DFT results

| compound | symmetry | case | functional | remark | theoretical optical gap E_opt [eV] | experimental value |
|---|---|---|---|---|---|---|
| K3SmAs2S8 | C2/c | on the r2SCAN+rVV10 structure | G0W0 and the Bethe-Salpeter equation, for the lowest exciton, which may be dark or indirect | estimated for the indirect exciton, with the direct one at 3.01 eV; 4f levels left out | 2.86 | band gap = 2.2 eV (UV/vis/NIR spectroscopy) |
| Tm2ZnS4 | Pnma | on the r2SCAN structure | G0W0 and the Wannier-Mott model, for the lowest exciton, which may be dark or indirect | with the binding by the Wannier–Mott model; 4f levels left out | 3.94 | band gap = 3.6 eV (olivine type) |
| chalcopyrite SnZnP2 | I-42d, no. 122 | geometry optimized with r2SCAN | r2SCAN with spin-orbit coupling, by independent particles and with the shift to HSE06's gap, where absorption reaches 1 per μm | - | 1.73 | band gap = 1.6 eV (chalcopyrite) |
| chalcopyrite-type ZnGeP2 | - | geometry optimized with r2SCAN | r2SCAN with independent particles and r2SCAN's gap, where absorption reaches 1 per μm | by direct transitions alone, 0.54 eV above the indirect gap | 1.97 | band gap = 2.2 eV (chalcopyrite, 0 K, direct) |